Simulation summary

In experiments on bulk CdZnSe2 (alloy, F-43m), the band gap is 2.1 eV (experimental value quoted from Adachi's 2009 compilation). HSE06@PBE predicts that a (010)-oriented orthorhombic CdZnSe2 surface (space group Pmc21, #26) (7.2 Å film) has a computed band gap of 2.44 eV.
optB86b-vdW gives Bi_Ge (next to 1 C) in monoclinic Ge3Si2C (space group Cm, #8) (1 in 18) a density of states within about 0.4 eV of the Fermi level of 0.139 states/eV per atom.
DFT (r2SCAN) predicts that a (100)-oriented tetragonal yttrium oxyfluoride surface (9.5 Å film) has a mean distance to the nearest neighbour of 2.241 Å, a distance between the film's outermost nuclei of 7.743 Å and a shortest distance between two atoms of 2.121 Å.
hybrid DFT (HSE06) predicts that the (100) surface of GdScO3 (space group Pnma) (11.5 Å film) has a computed band gap of 4.61 eV.
As measured, bulk SiC (4H, P63mc) has a band gap of 3.26 eV (below 5 K). SCAN gives a (10-10)-oriented 4H-silicon carbide surface (space group P63mc, #186) (10.7 Å film, hydrogen-capped) a computed band gap of 2.95 eV.
PBEsol+D3 gives a freestanding sheet of alpha-magnesium dichloride (1 layer) an ionization energy of 8.55 eV.
MACE-MPA-0 (machine-learned potential) predicts that a (010)-oriented orthorhombic Li2TaNbO6 surface (space group Amm2, #38) (13.3 Å film) has a surface energy of 0.29 J/m2.
Experiment gives GaS (P63/mmc) a volume of 21.57 Å³/atom (diffraction). r²SCAN+D3(BJ) predicts that beta-gallium(II) sulfide (space group P63/mmc, #194) has a volume of 21.5 Å³/atom.
DFT-PBE predicts that Sb substituting for Bi in NiAs-type PtBi (space group P63/mmc) (1 in 16) has a density of states within about 0.4 eV of the Fermi level of 0.454 states/eV per atom.
DFT-PBEsol predicts that hexagonal Pd12Zr2GeSi3 (space group P-6, #174) has a computed band gap of 0.00 eV.
PET-OMat-S (machine-learned potential) gives monoclinic W3VO8 (space group Cm, #8) (remark: doubtful: it relaxed to a cell whose proportions differ from the given one's by over 8%) a bulk modulus of 153 GPa.
PBE+D3(BJ) predicts that a (001)-oriented B1 potassium fluoride surface (16.3 Å film) has an electron affinity of 0.80 eV.
DFT (r2SCAN) gives monoclinic Cd2GeSiO6 (space group P21/c, #14) a mean distance from Cd to its 4 nearest neighbours of 2.286 Å.
DFT (r2SCAN) gives the (11-20) surface of α-LiAlO2 (space group R-3m) (8.5 Å film) an ionization energy of 6.16 eV.
RPBE gives a (110)-cut slab of nickel monoaluminide (NiAl) (about 10 Å thick) a computed band gap of 0.00 eV.
DFT (LDA) predicts that B_Si (site 2 of 2) in trigonal WSiC2 (space group P3m1, #156) (1 in 8) has a density of states within about 0.4 eV of the Fermi level of 0.357 states/eV per atom.
HSE06@PBE gives a (11-20)-oriented CuPt-ordered AlGaAs2 surface (space group R3m, #160) (6.1 Å film) an ionization energy of 5.56 eV.
DFT-PBE predicts that a (110)-cut slab of aluminum arsenide (AlAs) (about 14 Å thick) has an ionization energy of 5.32 eV.
r²SCAN+D3(BJ) predicts that Br substituting for Se in HfSSe (space group P3m1) (1 in 9) has a substitution energy of -0.11 eV.
Experiment gives ScN (Fm-3m) a bulk modulus of 221 GPa (powder, synchrotron XRD in a diamond anvil cell to 53.9 GPa). DFT-PBEsol gives cubic scandium mononitride a bulk modulus of 214 GPa.
DFT-PBEsol predicts that K4Na4Si3GeAs8 (space group C2) has a computed band gap of 0.70 eV.
hybrid DFT (HSE06) gives a (001)-cut slab of indium(I) chloride (InCl) (about 9 Å thick, with Li for the outermost In) a computed band gap of 3.18 eV.
MS2 predicts that Ga substituting for Al in NaAlSi (space group P4/nmm) (under +0.75% of biaxial strain in the (001) plane, 1 in 8) has a density of states within about 0.4 eV of the Fermi level of 0.127 states/eV per atom.
DFT-PBEsol predicts that a (100)-oriented FeB-type hafnium monosilicide surface (space group Pnma, #62) (10.3 Å film) has a work function of 2.85 eV.
DFT-PBE gives Si substituting for Ga in AuGa (space group Pnma) (12.5% Si) (remark: doubtful: the k-mesh, or the interpolation on it, may be too coarse) a density of states within about 0.4 eV of the Fermi level of 0.288 states/eV per atom.
DFT-PBE gives neutral Va_C in hexagonal tantalum monocarbide (TaC) (space group P63/mmc, #194) (32-atom cell) a mean outward shift of the defect site's first shell of neighbours of -0.012 Å and a largest shift of a host atom of 0.102 Å.
PET-OMat-S (machine-learned potential) gives neutral Va_Si in beta-silicon nitride (28-atom cell, N-rich) a formation energy of 8.53 eV.
DFT (r2SCAN) gives trigonal MgCdSSe (space group P3m1, #156) a volume of 25.7 Å³/atom.
DFT-PBEsol gives a (010)-oriented monoclinic MgCd3S4 surface (space group P21/m, #11) (5.7 Å film) a work function of 4.79 eV.
DFT-PBEsol gives a neutral Pd-on-Si antisite (site 2 of 2) in Pd2Si (space group P31m) (27-atom cell) a mean outward shift of the defect site's first shell of neighbours of 0.115 Å and a largest shift of a host atom of 0.279 Å.
HSE06@PBE gives a freestanding sheet of In10AlGaTe12 a computed band gap of 2.04 eV.
SevenNet-0 (machine-learned potential) gives neutral Va_O (4-fold site) in tetragonal Hf2ZrTiO8 (space group I-42m, #121) (24-atom cell, from the pure elements) a formation energy of 5.83 eV.